Calculated properties

| formula | space group | case | experimental value | theory | volume per atom [A^3/atom] |
|---|---|---|---|---|---|
| hexagonal AlB5N6 | P-62m | - | - | PET-MAD-S 1.6+D3(BJ) (machine-learned potential) | 10 |
| monoclinic GaInTeSe | P2/m | +1.6% [001] uniaxial strain | - | PET-MAD-S 1.6 (machine-learned potential) | 26 |
| monoclinic SnGeO4 | P21/c | (001) in-plane biaxial strain of +0.8% | - | rigid-ion Morse (force field) | 10 |
| orthorhombic SnZnAg2Te4 | Ama2 | - | - | PBEsol | 31 |
| W5Mo2 | I4/mmm | +2.4% biaxial strain in the (001) plane | - | PBE | 17 |
| monoclinic ZrHfCo4Si4 | C2/m | +3% [100] uniaxial strain | - | PBEsol | 13 |
| delta-TaN | Fm-3m | - | TaN (P6/mmm): volume 11.28 Å³/atom (diffraction) | r2SCAN+SOC | 11 |
| monoclinic PdPt2IrSi4 | Pm | -1.5% [001] uniaxial strain | - | MACE-MPA-0 (machine-learned potential) | 15 |